Simulation summary

| compound | space group | case | theory | remark | calculated band gap [eV] | experiment |
|---|---|---|---|---|---|---|
| Pb2SrP2O8 | #166 | lattice fixed to that of Ba2SrP2O8 | DFT-HSE06 | - | 5.37 | - |
| grattarolaite (Fe3PO7) | R3m | -2.25% biaxial strain in the (0001) plane, other dimensions held | DFT-PBE | not the ground state; doubtful: the gap is so narrow that the bands may be crossed or inverted | 0.03 | - |
| ordered Ge1.5Si1.5N4 | #5 | -3% (100) biaxial strain | DFT-r2SCAN | - | 3.51 | - |
| ordered Sn0.375Si0.125Ge0.5 | #215 | +2.4% (001) biaxial strain | DFT-PBEsol | - | 0.00 | - |
| Sr2SnTiO6 | P4/mmm | - | DFT-PBEsol | - | 1.93 | - |
| ZnTiO3 | #33 | +3% (001) biaxial strain | DFT-PBE | - | 2.80 | unstrained ZnTiO3 (R-3): band gap 3.1 eV |
| Nb2O5 | #59 | +2% uniaxial deformation along [001], cell otherwise fixed | DFT-PBEsol | - | 2.37 | unstrained Nb2O5 (phase not stated): band gap 3.4 eV (approximate) |
| Mn3Co3Ni2 | P4mm | - | rSCAN | - | 0.00 | - |
| fluorite-type LaH2 | - | fluorite (C1) input geometry | TPSS | - | 0.00 | band gap 0 eV (a metal, no gap) |
| Zr3SiO8 | #215 | - | PBE0 | - | 6.46 | - |
| elpasolite Cs2KInF6 | Fm-3m | - | HSE06@PBE | - | 7.63 | - |
| ordered AlP0.25As0.75 | #38 | sheared by +5.4% between the [001] and [010] axes | DFT-PBE | - | 1.07 | - |
| CrMn2AlN | #123 | - | DFT-PBE | - | 0.00 | - |
| Ga2AlSbAs2 | #6 | - | HSE06+D3(BJ) | - | 1.02 | - |
| In3AlN2Sb2 | Cmm2 | at 1 GPa | DFT-r2SCAN | - | 0.00 | - |
| PtIrSi | #6 | - | DFT-PBEsol | - | 0.00 | - |